Computed values

Calculations on BBiY3 [Pm-3m] with r2SCAN+rVV10 yield a C_abs/V of a small sphere in water (400–700 nm) of 14 μm²/μm³ and a C_abs/V of a small sphere in water (700–1350 nm) of 5.8 μm²/μm³.

Calculations on La2Pt8Sb [Amm2] with DFT-r2SCAN yield an imaginary part of the dielectric constant due to interband transitions at 3 eV of 13 and an imaginary part of the dielectric constant due to interband transitions at 5 eV of 7.3.

With DFT-r2SCAN, we obtain for Mg4RhPtGe2 [P-6m2] a C_abs/V of a small sphere in water (400–700 nm) of 17 μm²/μm³ and a C_abs/V of a small sphere in water (700–1350 nm) of 5.1 μm²/μm³.

Calculations on Pb2Rb2S3 [C2/c] with r2SCAN + SOC yield a spin-splitting energy ΔE (VB) of 0.00 meV, a valence-band spin-splitting constant of 0.00 eV Å, a spin splitting of the conduction band of 0.00 meV and a conduction-band spin-splitting coefficient α of 0.00 eV Å.

With DFT-r2SCAN, we obtain for Cu2La3Rh7 [R-3m] a real part of the dielectric function at 633 nm of -7.3 and an imaginary part of the dielectric constant at a wavelength of 633 nm of 27.

With DFT-r2SCAN, we obtain for Dy6O12Se [R-3] a splitting of the top two valence bands of 0.00 eV.

With DFT-r2SCAN, we obtain for GeK2O9Si3 [P63/m] a m*_DOS (electrons) of 0.47 mₑ, a N_c at 300 K of 8e+18 per cm³, an energy separation to the next conduction band of 1.76 eV, a hole mass of 2.8 mₑ, a hole DOS mass m_dh of 5.8 mₑ and a valence band effective density of states N_v at 300 K of 3.5e+20 per cm³.

Calculations on Ti2CoIr2PdAl2 [P-4m2] with DFT-r2SCAN (remark: metallic, and in good metals electrons carry most of the heat) yield a bulk/shear modulus ratio of 2.84, a longitudinal wave velocity of 5.45 km s⁻¹, a v_t of 2.67 km s⁻¹, a v_m of 3.00 km s⁻¹, a Debye characteristic temperature of 370 K and a minimum lattice thermal conductivity of 1.0 W/m-K.

Calculations on AgGa2SiSr [Imm2] with DFT-r2SCAN yield an EFG V_zz (Sr) of 1.88 ×10²¹ V/m², an EFG asymmetry parameter η at the Sr site of 0.10, a magnitude of the Sr quadrupole coupling constant of 13.9 MHz, a highest pure quadrupole resonance frequency of strontium of 2.31 MHz, an EFG V_zz (Ag) of -6.28 ×10²¹ V/m² and an EFG asymmetry parameter η at the Ag site of 0.71.

With r2SCAN+rVV10, we obtain for Ba2CuS5Sn [Cmc21] a DOS(E_F) of 0.31 per eV per atom.

With DFT-r2SCAN, we obtain for Yb2Ru3Ga10 [P4/mbm] a mean Yb Bader volume of 14.9 Å^3, a mean Ru Bader volume of 19.0 Å^3 and a mean Ga Bader volume of 16.0 Å^3.

With DFT-r2SCAN, we obtain for Au9BaZn3 [C2/m] a maximum ρλ over the transport axes of 16.8 ×10⁻¹⁶ Ω m².

Calculations on samarium bismuthide [Fm-3m] with r2SCAN+rVV10 yield a bulk modulus of 59 GPa. When it is measured, the bulk modulus is 68 GPa (synchrotron powder XRD under pressure at room temperature).

Calculations on O12Os2Sr6Zn [C2/m] with DFT-r2SCAN yield an absolute value of the spin moment μ_S at the Os site (SOC included) of 1.12 μB.

With r2SCAN+U, we obtain for MgMn4O8 [Pm] a conduction-band effective mass along b of 1.5 mₑ and an effective electron mass at 2° to the a* axis of 13 mₑ.

With DFT-r2SCAN, we obtain for BiLiO4Zn [Imma] a splitting of the top two valence bands of 0.30 eV.

Calculations on Mg2RhAl [P4mm] with DFT-r2SCAN yield a L* (CIELAB colour) of 80, an a* of -2, a color parameter b* of -2 and a chroma in the CIE L*a*b* colour space of 3.

With r2SCAN+rVV10 shifted to the HSE06 gap, we obtain for AsBa4OSb [I4mm] a n_o(589 nm) of 3.11 and an index of refraction along c at a wavelength of 589 nm of 3.55.

Calculations on LaScSi3 [Cmcm] with DFT-r2SCAN yield a second-order elastic constant C44 of 35.7 GPa, a second-order elastic constant C55 of 83.4 GPa and a second-order elastic constant C66 of 58.4 GPa.

With r2SCAN+rVV10, we obtain for ILiSrTe [R-3m] a m_e* (∥ ab) of 0.42 mₑ and a c-axis electron effective mass of 1.3 mₑ.

With DFT-r2SCAN, we obtain for gadolinium-155 Mössbauer spectra of GdINa2O6 [P21/c] an isomer shift δ at the Gd site referred to a source embedded in SmPd3 of 0.52 mm/s, a Mössbauer quadrupole coupling of gadolinium of 1.99 mm/s, an EFG V_zz (Gd) of 4.53 ×10²¹ V/m² and an EFG asymmetry parameter η at the Gd site of 0.95.

With r2SCAN shifted to the HSE06 gap, we obtain for BBa2ClN2 [I4132] a zero-frequency electronic refractive index of 1.93, a high-frequency dielectric constant of 3.74, a real part of the complex refractive index at 589 nm of 1.99, a reciprocal dispersive power of 24, a direct absorption onset at α = 1 μm⁻¹ of 4.19 eV and a computed offset of the absorption onset above the band gap of 0.30 eV.

Calculations on PdTi8Zn3 [P4/mmm] with DFT-r2SCAN yield an occupation n_3d per Ti atom of 3.0, a centroid of the occupied Ti 3d PDOS (E_F = 0) of -1.38 eV, an occupation n_4d per Pd atom of 9.2, a centroid of the occupied Pd 4d PDOS (E_F = 0) of -4.04 eV, an occupation n_3d per Zn atom of 9.9 and a centroid of the occupied Zn 3d PDOS (E_F = 0) of -7.29 eV.

Calculations on AlVF5 [Immm] with r2SCAN+U yield a second-order elastic constant C44 of 7.5 GPa, a second-order elastic constant C55 of 24.1 GPa and a second-order elastic constant C66 of 63.9 GPa.